DFT results

formula & space group & method & V/N [Å³ per atom] & measured \\
\hline
Te$_{3}$Tm & Cmcm, No. 63 & optB86b-vdW & 29.3 & volume 28.79 Å³/atom (300 K, diffraction) \\